Simulation summary

According to SOGGA, In2Sc3P5 (C2/m, no. 12) (remark: doubtful: it includes the strain energy of another functional's geometry) has a formation energy of -0.80 eV per atom.
At the MACE-MPA-0+D3(BJ) (machine-learned potential) level, Cd3Zn2Se3Te2 (Cm, no. 8) shows a formation energy of -0.50 eV per atom.
At the r2SCAN+SOC level, TaV3Ge2C2 (P3m1) shows a formation energy of -0.55 eV per atom.
At the DFT-PBEsol level, Hf2TaSi6 (C222, no. 21) shows a formation energy of -0.60 eV per atom.
At the DFT-r2SCAN level, Pb3SeTe2 (P-3m1, no. 164) shows a formation energy of -0.56 eV per atom.
According to DFT-r2SCAN, In2ZnHfN4 (Pm, no. 6) (remark: doubtful: two programs disagree under PBEsol) has a formation energy of -0.56 eV per atom.
According to MACE-MPA-0 (machine-learned potential), CaCu2O3 (Cmmm, no. 65) has a formation energy of -1.49 eV per atom.
According to DFT-PBEsol, Ta2NiAl3 (R-3m) has a formation energy of -0.46 eV per atom.
According to HSE06+D3(BJ), tetradymite (Bi2Te2S) has a formation energy of -0.36 eV per atom.
At the DFT-HSE06 level, Cu2FeI4 (I-42m, no. 121) shows a formation energy of -0.56 eV per atom.
According to MS-PBEl, BaCu2InS4 (I-42m) (remark: doubtful: it includes the strain energy of another functional's geometry) has a formation energy of -0.72 eV per atom.
According to WC, Zn7S2Se3Te2 (R3m, no. 160) (remark: doubtful: it includes the strain energy of another functional's geometry) has a formation energy of -0.53 eV per atom.
According to DFT-PBEsol, CdAlAsTe (R3m) has a formation energy of -0.31 eV per atom.
At the DFT-HSE06 level, Sc4AsS4 (I4/m) shows a formation energy of -1.97 eV per atom.
According to SevenNet-0 (machine-learned potential), PdMg5 (P-62m) has a formation energy of -0.22 eV per atom.
According to optB88-vdW, MgLaNi2P2 (P-3m1, no. 164) (remark: doubtful: it includes the strain energy of another functional's geometry) has a formation energy of -0.89 eV per atom.
At the DFT (LDA) level, Zn3SeTeS (Cc, no. 9) (remark: doubtful: it includes the strain energy of another functional's geometry) shows a formation energy of -0.63 eV per atom.
At the r2SCAN+SOC level, BeCuAgGeS4 (I-4) shows a formation energy of -0.53 eV per atom.
At the optB88-vdW level, InGaAl3N5 (R3m) (remark: doubtful: it includes the strain energy of another functional's geometry) shows a formation energy of -1.05 eV per atom.
According to DFT-r2SCAN, Ta2TiMo9 (Immm, no. 71) has a formation energy of -0.12 eV per atom.
According to DFT-HSE06, Cu4TiTe3S (Cm, no. 8) has a formation energy of -0.51 eV per atom.
According to PET-OMat-S (machine-learned potential), Ti3MoC2As2 (P3m1, no. 156) has a formation energy of -0.76 eV per atom.
At the DFT-HSE06 level, Ca2IrPt3 (R-3m, no. 166) shows a formation energy of -0.86 eV per atom.
According to DFT-PBEsol, HfZrN2O (I4mm, no. 107) has a formation energy of -2.21 eV per atom.
At the DFT-r2SCAN level, scheelite-type YAsO4 shows a formation energy of -2.62 eV per atom.
According to PET-OMAD-S (machine-learned potential), CaMgGe (P63mc, no. 186) has a formation energy of -0.54 eV per atom.
According to DFT-HSE06, SrCa5O6 (C2/m) has a formation energy of -2.98 eV per atom.
At the DFT-r2SCAN level, NaBaScWO6 (F-43m, no. 216) shows a formation energy of -2.98 eV per atom.
According to r2SCAN+SOC, BaPdZnGa (R3m, no. 160) has a formation energy of -0.54 eV per atom.
At the DFT-PBEsol level, Lu4O (Pm-3m, no. 221) shows a formation energy of -1.11 eV per atom.
At the DFT-PBEsol level, α-TiCu4 shows a formation energy of -0.10 eV per atom. As measured, TiCu4 (Pnma) has a formation enthalpy of -27.65 kJ/mol (calorimetry).
At the r2SCAN+D3(BJ) level, Ga2Se3 (Cmc21, no. 36) shows a formation energy of -0.62 eV per atom. Experiment gives Ga2Se3 (phase not stated) a formation enthalpy of -406 kJ/mol, or -0.8416 eV/atom.